Calculated properties

Within r2SCAN+U, SnTi4Cu5Na10O20 (space group C2/m, no. 12) is found to have a B_0 of 111 GPa.
Ti2BN (space group Cmcm, no. 63) was studied in r2SCAN meta-GGA, where its B_0 equals 241 GPa.
Within r2SCAN+rVV10, PtSiS (space group Pca21) is found to have a B_0 of 162 GPa.
Within r2SCAN+rVV10, erbium chloride (space group Fddd, no. 70) is found to have a B_0 of 13 GPa.
Sc7Zn2B10 (space group Cmmm) was studied in r2SCAN meta-GGA, where its B_0 equals 146 GPa.
LiSi3B6 (space group Cmce, no. 64) was studied in r2SCAN meta-GGA, where its B_0 equals 140 GPa.
Within r2SCAN+rVV10, WBSe3 (space group P-3m1, no. 164) is found to have a B_0 of 51 GPa.
Within r2SCAN meta-GGA, Al6SiTe3O20 (space group Cmmm, no. 65) is found to have a B_0 of 234 GPa.
Sr2LaV2O7 (space group I4/mmm) was studied in r2SCAN meta-GGA, where its B_0 equals 166 GPa.
Within r2SCAN meta-GGA, Ta2Ti6CN7 (space group R-3m, no. 166) is found to have a B_0 of 301 GPa.
LiK8Te (space group P-3m1, no. 164) was studied in r2SCAN meta-GGA, where its B_0 equals 5 GPa.
TlNaS (space group Pnma, no. 62) was studied in DFT (PBEsol), where its B_0 equals 31 GPa.
Ti4LiC3ON (space group R3m, no. 160) was studied in r2SCAN meta-GGA, where its B_0 equals 183 GPa.
K3W2O7 (space group I4/mmm) was studied in r2SCAN+rVV10, where its B_0 equals 124 GPa.
Be2CoTe3 (space group Imm2) was studied in r2SCAN+rVV10, where its B_0 equals 57 GPa.
Within r2SCAN+U, Th2S3-type titanium(III) oxide is found to have a B_0 of 193 GPa. In the lab, it shows a bulk modulus of 258.3 GPa (powder, synchrotron X-ray diffraction under pressure).
HfTaZnGa4Si (space group Pmm2) was studied in r2SCAN meta-GGA, where its B_0 equals 132 GPa.
Within r2SCAN+D4, Cd2Te3I2Br2 (space group P-3m1) is found to have a B_0 of 19 GPa.
RbNa2ScP2O8 (space group P-3m1, no. 164) was studied in r2SCAN meta-GGA, where its B_0 equals 70 GPa.
Within r2SCAN+rVV10, Ga2NiCa (space group Cmcm, no. 63) is found to have a B_0 of 70 GPa.
Within r2SCAN meta-GGA, Ac3RhO7 (space group Cmcm) is found to have a B_0 of 109 GPa.
Within r2SCAN meta-GGA, Cu2Mg (space group P6_3/mmc, no. 194) is found to have a B_0 of 104 GPa. In the lab, Cu2Mg (Fd-3m) shows a bulk modulus of 87.99 GPa (298 K, adiabatic).
Within r2SCAN meta-GGA, ScHTe (space group P-6m2, no. 187) is found to have a B_0 of 80 GPa.
Nd2SrB15H2 (space group I4/mmm, no. 139) was studied in r2SCAN meta-GGA, where its B_0 equals 141 GPa.
Al2Ni2Mg2O9 (space group P-3c1, no. 165) was studied in r2SCAN meta-GGA, where its B_0 equals 212 GPa.
Ni2AlTe (space group P4/nmm) was studied in r2SCAN+rVV10, where its B_0 equals 50 GPa.
Within r2SCAN+rVV10, ZnMgSb4 (space group F222, no. 22) is found to have a B_0 of 38 GPa.
Within r2SCAN+rVV10, MgAs2P2 (space group P4_12_12, no. 92) is found to have a B_0 of 58 GPa.
Bi2Ac (space group C2/m, no. 12) was studied in r2SCAN+rVV10, where its B_0 equals 49 GPa.
alpha-tin monoxide (space group P4/nmm, no. 129) was studied in r2SCAN meta-GGA, where its B_0 equals 37 GPa. When it is measured, the bulk modulus is 35 GPa.
Within r2SCAN meta-GGA, LiMgTi2VC2O3 (space group R3m) is found to have a B_0 of 174 GPa.
Within r2SCAN meta-GGA, AlZr6O (space group R-3, no. 148) is found to have a B_0 of 114 GPa.